{"compound": "Zn2V3O8", "space_group": "C2/m", "method": "mBEEF", "largest on-site spin moment [Bohr magnetons]": 1.155}
{"compound": "K₃HWOS₄", "space_group": "No. 31", "system": "iodine-on-sulfur substitution (IS) (site 2 of 3), 1 of 16 replaced", "method": "HSE06 hybrid DFT", "remark": "doubtful: two programs disagree under PBEsol", "largest on-site spin moment [Bohr magnetons]": 0.305}
{"compound": "AlMnLa₃S₇", "space_group": "No. 173", "method": "GGA-PBEsol", "remark": "not the ground state", "largest on-site spin moment [Bohr magnetons]": 4.176}
{"compound": "Li2AgMnCl6", "space_group": "P1", "method": "r2SCAN meta-GGA", "largest on-site spin moment [Bohr magnetons]": 3.881}
{"compound": "Zn₃Co₂Sr", "space_group": "No. 191", "method": "vdW-DF2", "largest on-site spin moment [Bohr magnetons]": 0.592}
{"compound": "(100) GdRbTe₄ surface", "space_group": "No. 125", "system": "6.8 Å thick film", "method": "GGA-PBEsol", "largest on-site spin moment [Bohr magnetons]": 6.968}
{"compound": "SnMn₂ZnO₆", "space_group": "No. 146", "method": "EV93", "largest on-site spin moment [Bohr magnetons]": 4.228}
{"compound": "WV2O6", "space_group": "P42/mnm", "method": "HSE12s", "largest on-site spin moment [Bohr magnetons]": 1.673, "measured": "ordered moment 0.9 μB (for V, neutron powder diffraction)"}
{"compound": "hexagonal perovskite VCsCl₃", "method": "r2SCAN+rVV10", "remark": "not the ground state", "largest on-site spin moment [Bohr magnetons]": 2.619, "measured": "ordered moment 1.97 μB (for V, neutron diffraction)"}
{"compound": "(100) Ir₄Fe₃Cr surface", "space_group": "No. 139", "system": "7.5 Å thick film", "method": "r2SCAN meta-GGA", "remark": "doubtful", "largest on-site spin moment [Bohr magnetons]": 3.164}
{"compound": "FeNaSe₂O₈", "space_group": "No. 12", "method": "GGA-PBEsol", "largest on-site spin moment [Bohr magnetons]": 3.878}
{"compound": "ZrMnY₂S₆", "space_group": "No. 146", "method": "GGA-PBEsol", "largest on-site spin moment [Bohr magnetons]": 4.052}
{"compound": "Zn2Cr3GaSe8", "space_group": "R-3m", "method": "vdW-DF2", "remark": "not the ground state", "largest on-site spin moment [Bohr magnetons]": 2.868}
{"compound": "WFeO₄Cl", "space_group": "No. 129", "system": "two-dimensional structure, 2-layer-thick film", "method": "r2SCAN+rVV10", "remark": "not the ground state", "largest on-site spin moment [Bohr magnetons]": 3.963}
{"compound": "MnMgC₂O₆", "space_group": "No. 148", "method": "mBEEF", "largest on-site spin moment [Bohr magnetons]": 4.614}
{"compound": "MnRb₂Cl₄", "space_group": "No. 139", "method": "r2SCAN meta-GGA", "largest on-site spin moment [Bohr magnetons]": 4.513, "measured": "ordered moment 4.4 μB (tetragonal, for Mn, 4.2 K)"}